Simulation summary

Within r2SCAN+D3(BJ), a free-standing 2D crystal of ordered AlTe$_{0.25}$Se$_{0.375}$S$_{0.375}$ [Cm] (1 layer) is found to have a computed E$_g$ (direct) of 1.704 eV.
Within r2SCAN, a substitutional P impurity at the Ge site (next to 4 Pb) in SnPb$_2$CGe$_2$ [P3m1] (25% P) is found to have a DOS within ~0.4 eV of E$_F$ of 0.277 states/eV per atom.
Within PW91, the (100) surface of YSc5N6 [C2/m] (14.3 Å film) (remark: doubtful: it includes the strain energy of another functional's geometry) is found to have a surface energy γ of 2.80 J/m^2.
Within RPBE, tetragonal Au₂MnBa [P4/mmm] is found to have a DOS within ~0.2 eV of E$_F$ of 0.653 states/eV per atom, a ⟨v$_F$⟩ of 4.714 10⁵ m/s, a spin polarization near E$_F$ of -42.94 % and a largest local magnetic moment (spin contribution) of 3.934 μ_B.
ZrSSe [P3m1] was studied in PBE+D3(BJ), where its formation energy equals -1.50 eV atom⁻¹.
Sc$_2$GeSiO$_7$ [Cm] was studied in r2SCAN, where its CBM effective mass equals 2.17 m_e.
A substitutional P impurity at the S site in MoSSe [P$\bar{6}$m2] (25% P) was studied in r2SCAN+D3(BJ), where its computed energy of the lowest unoccupied state relative to the highest occupied state equals 0.000 eV.
a (100)-oriented CeRuPO surface [P4/nmm] (4.0 Å film) was studied in MACE-MPA-0 (machine-learned potential), where its surface energy γ equals 1.26 J/m^2.
Within PBE, ordered Ba$_{0.5}$Ca$_{0.5}$SnO$_3$ [I$\bar{4}$2m] is found to have a volume of 13.8 Å^3/atom.
TaWSe$_2$Te$_2$ [P$\bar{6}$m2] was studied in rev-vdW-DF2, where its lattice parameter a equals 3.487 Å and its unit-cell parameter c equals 13.47 Å.
Within r2SCAN, a (001)-oriented orthorhombic rhodium germanide surface (12.9 Å film) is found to have an electron work function of 4.67 eV.
Within r2SCAN, the magnesium aluminum silicide MgAl$_3$Si$_8$ [R$\bar{3}$m] is found to have a DOS within ~0.4 eV of E$_F$ of 0.263 states/eV per atom and an E$_{mix}$ (ref. MgSi$_2$ and AlSi$_2$, both R$\bar{3}$m) of 12.81 meV per atom.
a (11$\bar{2}$0)-oriented iron palladium surface [R$\bar{3}$m] (9.3 Å film) was studied in LDA, where its DOS within ~0.2 eV of E$_F$ equals 0.881 states/eV per atom, its spin polarization near E$_F$ equals -65.96 % and its largest local magnetic moment (spin contribution) equals 3.113 μ_B.
A sheet of InGaSe2 [Cm] (3 layers) was studied in HSE06@PBE, where its computed energy gap equals 1.75 eV.
Within PBE+D3(BJ), a sheet of Sb2Te3 [Pnma] (1 layer) is found to have an electron affinity (EA) of 4.01 eV.
Within PBE+D3(BJ), ordered Na$_{0.5}$Li$_{0.5}$Ba$_{2.5}$Ca$_{0.5}$N [Amm2] is found to have a DOS within ~0.4 eV of E$_F$ of 0.753 states/eV per atom.
Within rSCAN, the aluminum tin telluride AlSn$_7$Te$_8$ [I4/mmm] (far pair) (remark: doubtful) is found to have a net spin magnetisation per cell of 0.363 μ_B and a largest local magnetic moment (spin contribution) of 0.047 μ_B.
Within PBE, the (110) facet of IrSn$_4$ intermetallic [Ccce] (8.4 Å film) is found to have a surface energy γ of 0.71 J/m^2.
Within MACE-MPA-0 (machine-learned potential), CoAg$_3$ intermetallic [Pm$\bar{3}$m] (remark: not the ground state) is found to have a formation energy of 0.35 eV atom⁻¹.
tetragonal zinc diphosphide was studied in PET-MAD-S 1.6 (machine-learned potential), where its formation energy equals -0.34 eV atom⁻¹. When ZnP2 (P43212) is measured, the formation enthalpy is -101.7 kJ/mol (tetragonal, 298 K).
CaCd$_2$C$_3$N$_6$ [C2/m] was studied in r2SCAN, where its separation of the closest pair of atoms equals 1.230 Å.
the cadmium nickel oxide CdNi$_2$O$_4$ [Fd$\bar{3}$m] was studied in PBEsol, where its formation energy equals -0.89 eV atom⁻¹.
The (010) facet of silver copper antimonide Ag$_2$CuSb [Pmn2$_1$] (10.3 Å film) was studied in PBEsol, where its surface energy γ equals 0.53 J/m^2.
Within r2SCAN+rVV10, the (11-20) surface of SnCSi6 [R3m] (11.2 Å film) (remark: doubtful: it includes the strain energy of another functional's geometry) is found to have a surface energy γ of 1.20 J/m^2.
monoclinic Co₅NaO₃F₅ [Cm] was studied in PBE (remark: not the ground state), where its lattice parameter a equals 10.59 Å, its cell parameter along the b axis equals 5.994 Å and its unit-cell parameter c equals 6.237 Å.
Within PBEsol, the lead calcium tungsten oxide Pb$_2$CaWO$_6$ [I4/m] is found to have a m$_h$* (harmonic average over directions) of 0.732 m_e and a Γ-point frequency of the computational cell's topmost phonon branch of 805.8 cm^-1.
Within PBEsol, PbSiGe$_2$ [P3m1] is found to have a lattice parameter a of 4.137 Å, a unit-cell parameter c of 6.971 Å, a crystallographic density D$_x$ of 6.115 g/cm^3, a mean distance to the closest neighbouring atom of 2.483 Å and a separation of the closest pair of atoms of 2.398 Å.
A sheet of WMoTe4 [Pmmn] (1 layer) was studied in HSE06@PBE, where its E$_{vac}$ − E$_{VBM}$ equals 4.86 eV.
Within PBEsol, the (100) facet of Hf$_4$PtCd intermetallic [C2/m] (17.3 Å film) (remark: doubtful: it includes the strain energy of another functional's geometry) is found to have a surface energy γ of 2.69 J/m^2.
a (110)-oriented half-Heusler yttrium platinum antimonide surface (4.6 Å film) was studied in HSE06, where its E$_{vac}$ − E$_{VBM}$ equals 3.59 eV.
zinc-blende CdSe [F-43m] was studied in PBEsol, where its volume equals 28.2 Å^3/atom. As measured, CdSe (P63mc) has a volume of 28.05 Å³/atom (diffraction).
A free-standing 2D crystal of bismuth indium telluride BiInTe$_3$ [C2/m] (2 layers) was studied in PBEsol+D3(BJ) (remark: doubtful: the cells may differ in a second way, such as a distortion that only some of them made, so their differences needn't come from the stated change), where its electron affinity (EA) equals 5.13 eV.